Calculated properties

When La(CN2)F (space group Cmcm) is calculated with r2SCAN+rVV10, the ρ is 5.01 g/cc, the energy relative to competing phases is -30 meV atom⁻¹ and the cohesive energy is 6.43 eV atom⁻¹.
We ran r2SCAN on NaAgO (space group No. 139) and found that its average volume per atom is 17.0 Å3/atom. As measured, it has a volume of 17.43 Å³/atom (diffraction).
When a (0001) slab of Ce2NdNi9 (space group R-3m) is calculated with RPBE, the energy of oxygen adsorption with the revised Perdew–Burke–Ernzerhof (RPBE) functional is -1.72 eV, the energy of carbon adsorption with the revised Perdew–Burke–Ernzerhof (RPBE) functional is 1.44 eV and the ΔE_C* − ΔE_O* (RPBE) is 3.16 eV.
When Cs<sub>2</sub>CuNbSe<sub>4</sub> (space group No. 70) is calculated with r2SCAN+rVV10, the formation energy from the elements is -1.16 eV atom⁻¹.
We ran a Pourbaix diagram (r2SCAN, with tabulated energies of ions and oxides) on Na<sub>4</sub>Sn<sub>2</sub>Si<sub>3</sub>O<sub>12</sub> (space group No. 167) (pH: 7) and found that its Gibbs free energy relative to the stable Pourbaix phases at 1.23 V and pH 7 is 0.16 eV atom⁻¹, its mole fraction of constituent elements other than O and H leached or evolved as gas at 1.23 V, pH 7 is 78 % and its volume of O-bearing solid corrosion products normalized to the volume of material consumed (pH 7, 1.23 V) is 0.3.
When L12 DyAl<sub>3</sub> (210) is calculated with r2SCAN, the surface energy is 1.24 J m-2.
We ran r2SCAN on gamma-molybdenum monocarbide (space group No. 187) and found that its degree of elongation of the equilibrium particle shape is 1.18, its flatness of the equilibrium crystal shape is 1, its surface area fraction of the dominant form on the equilibrium crystal shape is 32.6 %, its average surface energy γ<sub>avg</sub> of the Wulff particle is 3.50 J m-2, its energy of formation for a particle 5 nanometres in size is 0.126 eV atom⁻¹ and its Wulff shape sphericity Ψ is 0.95.
We ran a learned potential, harmonic, on a structure that the potential relaxed and DFT didn't on SrGa2Br6 (space group P42/m) and found that its lowest Γ-point optical phonon frequency from a machine-learned potential (negative if imaginary) is 21 cm⁻¹, its ML-potential frequency of the top Gamma-point phonon excluding the LO shift is 325 cm⁻¹, its lowest vibrational wavenumber among modes that double the unit cell (machine-learned force field, negative when imaginary) is 6 cm⁻¹, its wavenumber of the largest imaginary mode from a machine-learned force field (written as negative, 0 if absent) is 0 cm⁻¹, its phonon ω<sub>max</sub> (MLIP) is 326 cm⁻¹ and its first moment of the normalised phonon DOS from a machine-learned potential is 120 cm⁻¹.
When SbSe<sub>2</sub> (space group No. 12) (start: r²SCAN, carriers: holes) is calculated with G0W0 from r2SCAN, with spin-orbit coupling where it matters, averaged at 300 K, over all directions, the average hole effective mass (G0W0) is 0.34 m0.
When Ti<sub>3</sub>N (10-10) (space group No. 167) is calculated with r2SCAN, the surface energy is 2.48 J m-2.
We ran r2SCAN on EuPd3O4 (space group Pm-3n) and found that its shear modulus G is 60 GPa and its Young's modulus is 162 GPa.
We ran r2SCAN on Fe<sub>5</sub>Sn (space group No. 164) and found that its magnetic moment is 2.18 μB/atom.